M-type LuTaO4 in C2/c by SevenNet-l3i5 (machine-learned potential) → volume per atom 12 Å3/atom; vs experiment: LuTaO4 (P2/c): volume 11.92 Å³/atom (diffraction)